First-principles data

HSE06 predicts that boron substituting for zinc (site 2 of 3) in 6H-ZnS (1 in 18) (remark: doubtful) has a net spin moment of the cell of 0.499 μB and a largest spin moment on one atom of 0.066 μB.

r2SCAN predicts that the Al<sub>In</sub><sup>0</sup> defect in AlGa<sub>3</sub>In<sub>4</sub>Se<sub>8</sub> (P-42m) (32-atom supercell) has a density of states within about 0.4 eV of the Fermi level of 0.112 states/eV per atom.

PBEsol gives the (100) face of SnCrO<sub>4</sub> (I-4m2) (5.7-Å-thick slab) a surface energy of 0.8 J/m2.

PET-OMat-S (machine-learned potential) predicts that Al<sub>4</sub>AgNiCo<sub>2</sub> (Cmmm) (remark: without LO-TO splitting) has a highest zone-center phonon frequency of 370 cm-1.

r2SCAN gives NiBaGe<sub>2</sub> (R-3m) a volume of 22 Å³/atom.

r2SCAN+rVV10 gives nickel orthovanadate (Cmce) a formation energy of -2.0 eV/atom.

sX-LDA predicts that the (010) face of TlGeI<sub>3</sub> (Pnma) (4.3-Å-thick slab) has an ionization energy of 6.4 eV.

LDA predicts that the (010) face of AgOF (C2/m) (4.8-Å-thick slab) has an electron affinity of 5.8 eV.

PBEsol+D3(BJ) predicts that Si<sub>3</sub>GeS<sub>4</sub> (Cm) (remark: doubtful: it includes the strain energy of another functional's geometry) has a formation energy of -0.4 eV/atom.

HSE06 predicts that the (100) surface of Y2IrSi2 (P4/mbm) (12.9 Å film) has a computed band gap of 0.0 eV.

Measurements on Sb2SSe2 (alloy, Pnma) find a band gap of 1.25 eV (nanostructure, optical absorption). HSE03 predicts that a 2D sheet of Sb<sub>2</sub>SSe<sub>2</sub> (R3m) (layer count 1) has a computed band gap of 1.0 eV.

PBEsol gives ZrAg<sub>2</sub>Sr<sub>2</sub>S<sub>5</sub> (C2/m) a formation energy of -1.4 eV/atom.

HSE06 predicts that a (11-20) thin film of Zn<sub>2</sub>MgSrGe<sub>2</sub> (roughly 9 angstroms thick, using the ordered phase's crystallographic axes, outermost zinc atoms replaced by indium) (remark: doubtful: this k-mesh is coarse for a metal) has a work function of 4.0 eV.

r2SCAN predicts that the Se<sub>I</sub> defect (next to 1 Bi, 4 I, 4 O and 4 Y) in a sheet of BiYO<sub>2</sub>I<sub>2</sub> (1 in every 8 substituted) (remark: doubtful) has an ionization energy of 6.5 eV.

MACE-MPA-0 (machine-learned potential) predicts that the Si<sub>Au</sub><sup>0</sup> defect (8-fold site) in Au<sub>3</sub>BaSi (C2/m) (30-atom simulation cell, with respect to the elemental phases) has a formation energy of 1.2 eV.

LDA gives the (11-20) face of Ti<sub>4</sub>C<sub>2</sub>AsP (P-6m2) (6.3-Å-thick slab) a density of states within about 0.2 eV of the Fermi level of 0.670 states/eV per atom.